Simulation summary

Q: What does r2SCAN meta-GGA give for GaAl₂PAs₂ [Imm2] ((100)-plane biaxial strain: -2%)?
A: The E_strain is 9.821 meV per atom and the mean in-plane stress σ_∥ (positive = tensile) is -3.621 GPa.

Q: What does r²SCAN+rVV10 give for SnClI [Pnma] (-0.5% uniaxial strain along [010])?
A: The lattice parameter a is 8.541 angstrom, the b lattice parameter is 4.362 angstrom, the lattice constant c is 10.19 angstrom, the ρ is 4.920 g cm⁻³, the average nearest-neighbor distance is 2.772 angstrom and the minimum first-shell distance around Sn is 2.620 angstrom.
Experiment gives SnClI (Pnma) a = 8.42, b = 4.43, c = 10.04 Å (X-ray diffraction, on the paper's own axes).

Task: estimate the r2SCAN meta-GGA result for UGe3 [Pm-3m].
Answer: electronic DOS in a window of about ±0.2 eV centered on the Fermi energy 0.825 states/eV per atom, average band velocity magnitude at E_F 3.671 10⁵ m/s, arithmetic mean of the Voigt and Reuss shear moduli 58.83 GPa, Hill-averaged Young's modulus 151.2 GPa, elastic tensor component C11 173.9 GPa and elastic tensor component C12 89.06 GPa

Q: What does SevenNet-0 (machine-learned potential) give for Mg₂Au₃Ag₄ [C2/m] (pressurized to 20 GPa)?
A: The V/N is 15.7 Å^3/atom.

Q: What does DFT (PBEsol) give for HfPd₈ [I4/mmm] (under uniaxial strain of +3% in the [001] direction, other dimensions fixed)?
A: The electronic DOS in a window of about ±0.2 eV centered on the Fermi energy is 0.995 states/eV per atom, the E_strain is 10.17 meV per atom and the uniaxial stress (tension positive) is 6.803 GPa.

Q: What does PET-MAD-S 1.6 (machine-learned potential) give for AuCu3-type YSn3 [Pm-3m]?
A: The minimum optical phonon frequency ω_min at the Γ point (imaginary modes negative) is 53.06 cm⁻¹.

Task: estimate the r2SCAN meta-GGA result for Ti₂NbSiGe₅ [C2].
Answer: V/N 15.6 Å^3/atom

Q: What does WC give for HfGeO₄ [Cmmm] ((100)-plane biaxial strain: -2.4%)?
A: The E_strain is 21.71 meV per atom and the mean in-plane stress σ_∥ (positive = tensile) is -13.78 GPa.

Q: What does r2SCAN meta-GGA give for Sr₂TeSe₂ [I4/mmm] (pressurized to 4 GPa)?
A: The calculated minimum direct band gap is 1.875 eV.

Task: estimate the DFT (PBEsol) result for Nb₃V [Cmcm].
Answer: electronic DOS in a window of about ±0.2 eV centered on the Fermi energy 1.478 states/eV per atom

Q: What does B3LYP give for Sr₄Hf₃O₁₀ [I4/mmm] (pressurized to 15 GPa)?
A: The calculated energy band gap is 5.72 eV.

Task: estimate the r2SCAN meta-GGA result for Pt₇Ni₅ [Pmm2] ((010)-plane biaxial strain: +1%).
Answer: net magnetization 0.54 μB/atom